rSCAN predicts that ScRu2P2 (I4/mmm) has a ΔH_f of -1.0 eV atom⁻¹. DFT-HSE06 predicts that EuAg3Ga (I4mm, no. 107) (remark: doubtful: it relaxed to a cell whose proportions differ from the given one's by over 8%) has a ΔH_f of -0.2 eV atom⁻¹. PET-OMat-S (machine-learned potential) gives Ba2S3 (P-1, no. 2) a ΔH_f of -1.6 eV atom⁻¹. MACE-MPA-0+D3(BJ) (machine-learned potential) gives PbMnBr2I2 (C2/m, no. 12) a ΔH_f of -1.0 eV atom⁻¹. BEEF-vdW gives Ca3Sb2S4Te2 (R-3m, no. 166) a ΔH_f of -1.3 eV atom⁻¹. DFT-HSE06 predicts that Pb4S2SeTe (R3m) (remark: doubtful: it includes the strain energy of another functional's geometry) has a ΔH_f of -0.5 eV atom⁻¹. DFT (LDA) gives CaSn2Se3 (P-3m1, no. 164) (remark: doubtful: it includes the strain energy of another functional's geometry) a ΔH_f of -0.9 eV atom⁻¹. DFT-HSE06 predicts that FeIn2 (Fmmm, no. 69) (remark: not the ground state) has a ΔH_f of 0.0 eV atom⁻¹. Experimentally, AuCu (P4/mmm) has a formation enthalpy of -18 kJ/mol (at 320 K, by liquid tin solution calorimetry). DFT-r2SCAN predicts that AuCu (Pm-3m, no. 221) has a ΔH_f of -0.1 eV atom⁻¹. As measured, NaHSe (phase not stated) has a formation enthalpy of -27.8 kcal/mol (298 K). DFT-r2SCAN gives NaHSe (C2, no. 5) a ΔH_f of -0.7 eV atom⁻¹. BEEF-vdW gives Mg4Sc4ZnCu (Cmmm, no. 65) a ΔH_f of -0.1 eV atom⁻¹. SevenNet-0 (machine-learned potential) gives CsGeF3 (R3c, no. 161) a ΔH_f of -2.5 eV atom⁻¹.